First-principles data

Within MACE-MPA-0 (machine-learned potential), Co3Ga2Ge [Cmmm] is found to have an E_form of -0.2 eV/atom.
monoclinic Rb2AcYS4 [P2/m, #10] was studied in DFT-r2SCAN, where its mean electronic dielectric constant ε_∞ equals 4.229 and its directionally averaged long-wavelength refractive index equals 2.057.
monoclinic MgNb2O2F8 [C2/m, #12] was studied in LDA+U, where its volume equals 15 A^3/atom.
tetragonal C2HgN2 [I-42d, #122] (at 2 GPa) was studied in rVV10, where its lowest zone-center optical phonon frequency (negative if imaginary) equals 39.09 cm⁻¹.
Within DFT-HSE06, Li2LaAlO4 [I-42m] (+0.8% biaxial strain in the (110) plane) is found to have a calculated lowest direct band-gap energy E_dir of 6.726 eV.
orthorhombic TaAu [Cmme, #67] (at 20 GPa) was studied in DFT-r2SCAN, where its DOS near E_F (about ±0.2 eV) equals 0.598 states/eV per atom and its average electron speed at the Fermi level equals 5.472 10⁵ m/s.
Within DFT (LDA), GaAl2NP2 [Imm2] (at 3 GPa) is found to have a calculated E_g of 0.5 eV.
trigonal W2Mo2Se5Te3 [P3m1, #156] was studied in DFT (LDA), where its hole effective mass (harmonic mean over directions) equals 1.083 mₑ.
tetragonal BaPb3O4 [I4mm, #107] (+1.5% uniaxial strain along [100]) was studied in DFT-r2SCAN (remark: doubtful: two programs disagree under PBEsol), where its c-axis length equals 9.748 Å.
Within MACE-MPA-0 (machine-learned potential), tetragonal BaAgO2 [P4/mmm, #123] (remark: without LO-TO splitting) is found to have a highest optical phonon frequency at Γ of 408 cm⁻¹.
Within r2SCAN50, hexagonal Cs2AgAuTe2 [P-6m2, #187] (-1% uniaxial strain along [0001]) is found to have a calculated lowest direct band-gap energy E_dir of 2.663 eV, a total energy per atom referenced to zero strain of 0.385 meV per atom and an axial stress under uniaxial loading (tensile positive) of -0.337 GPa.
Within DFT (LDA), ZnSn5 [Cmmm] (remark: doubtful: it relaxed to a cell whose proportions differ from the given one's by over 8%) is found to have a lowest zone-center optical phonon frequency (negative if imaginary) of -39.65 cm⁻¹.
Within DFT-r2SCAN, tetragonal Cd3SnS4 [P4/mmm, #123] is found to have an E_form of -0.6 eV/atom.
Within DFT-r2SCAN, HfZr2TiO8 [Cmm2] (remark: without LO-TO splitting) is found to have a highest optical phonon frequency at Γ of 798 cm⁻¹.
MoW2N3 [R32] was studied in PET-MAD-S 1.6 (machine-learned potential), where its G_VRH equals 129.8 GPa, its Young's modulus (Voigt–Reuss–Hill average) equals 343.7 GPa, its C11 equals 511.7 GPa, its C12 equals 203.0 GPa, its C13 equals 225.6 GPa and its C33 equals 611.1 GPa.
Within DFT-HSE06, trigonal CaScCu2Sn2 [P-3m1, #164] is found to have a C33 of 67.39 GPa, a C44 of 30.69 GPa, a Poisson's ratio (Voigt–Reuss–Hill average) of 0.244, a longitudinal acoustic velocity (polycrystalline average) of 4.380 km/s, a speed of sound (shear waves, polycrystal) of 2.548 km/s and an elastic Debye temperature θ_D of 302.9 K.
Li2TlAsI6 [R-3] (+1% uniaxial strain along [0001]) was studied in DFT-HSE06, where its calculated lowest direct band-gap energy E_dir equals 2.737 eV.
tetragonal Au2InAlTe4 [I-4, #82] was studied in DFT-r2SCAN, where its E_form equals -0.3 eV/atom.
Within DFT-PBEsol, Ga3Al3B2P8 [R3m] (remark: doubtful) is found to have a mean electronic dielectric constant ε_∞ of 9.852, an orientation-averaged phonon thermal conductivity at 300 K of 19.74 W/(m K), a lattice thermal conductivity perpendicular to the c axis at 300 K of 23.79 W/(m K), a κ_L,c(300 K) of 11.65 W/(m K), a Tr(κ_L)/3 at 300 K with zero isotopic mass variance of 20.27 W/(m K) and a directionally averaged long-wavelength refractive index of 3.139.
tetragonal AgIn3Sb2Te2 [P-4m2, #115] was studied in WC, where its calculated E_g equals 0.0 eV.
Within r2SCAN+rVV10, monoclinic VPb2I6 [C2/m, #12] (on the lattice of VSn2I6) is found to have a magnetic moment of 0.3 μB per atom.
rhombohedral Ag3AsO4 [R3c, #161] was studied in RS-DDH, where its calculated E_g equals 1.8 eV. In the lab, Ag3AsO4 (P-43n) shows a band gap of 1.55 eV (powder, diffuse reflectance).
Mg2CdZnTe4 [P-4m2] was studied in DFT-r2SCAN (remark: without LO-TO splitting), where its highest optical phonon frequency at Γ equals 291 cm⁻¹.
Within PET-OMat-S (machine-learned potential), LaNiAs [P63/mmc] is found to have a lowest zone-center optical phonon frequency (negative if imaginary) of 74.02 cm⁻¹.